DFT results

HISS gives MgCdTe2 (P4/mmm) an atomic volume of 27.1 Å3/atom.
rev-vdW-DF2 predicts that W3Se4STe (Cm) has an atomic volume of 21.1 Å3/atom.
PBEsol predicts that Na2AlGaS4 (C2) has an atomic volume of 21.1 Å3/atom.
PET-MAD-S 1.6 (machine-learned potential) gives Sn2Cd3SeTe4 (Cm) an atomic volume of 36.2 Å3/atom.
PBEsol gives YRu (Pm-3m) (-1.5% uniaxial strain along [111]) an atomic volume of 18.8 Å3/atom.
Measurements on TiC (Fm-3m) find a volume of 10.13 Å³/atom (diffraction). LDA gives titanium carbide (Cmmm) an atomic volume of 10.0 Å3/atom.
TM gives Mg3S2Se (Cc) an atomic volume of 23.5 Å3/atom.
SevenNet-l3i5 (machine-learned potential) gives Pd2Pb (P63/mmc) (+1% biaxial strain in the (0001) plane) an atomic volume of 18.8 Å3/atom.
PBEsol predicts that La6Mn2InGaS14 (P3) (spins ferromagnetic) has an atomic volume of 22.4 Å3/atom.
PBEsol gives Ni2N (P42/mnm) an atomic volume of 9.4 Å3/atom.
HSE06 predicts that TaMo (C2/m) has an atomic volume of 16.6 Å3/atom.
r2SCAN+D3(BJ) gives GeH3BCl5NSi (P21/m) (at 3 GPa) an atomic volume of 16.6 Å3/atom.
When unstrained Zn2GeO4 (R-3) is measured, the volume is 13.41 Å³/atom (diffraction). r2SCAN+D3(BJ) predicts that phenacite-type zinc germanate (-3% uniaxial strain along [0001]) has an atomic volume of 13.0 Å3/atom.
HSE06 gives Ba3WO6 (Fm-3m) (at 15 GPa) an atomic volume of 15.5 Å3/atom.
PET-OMat-S (machine-learned potential) gives VAu (P4/mmm) an atomic volume of 15.7 Å3/atom.
GAM gives AlNb4Mo5 (P4/mmm) an atomic volume of 16.6 Å3/atom.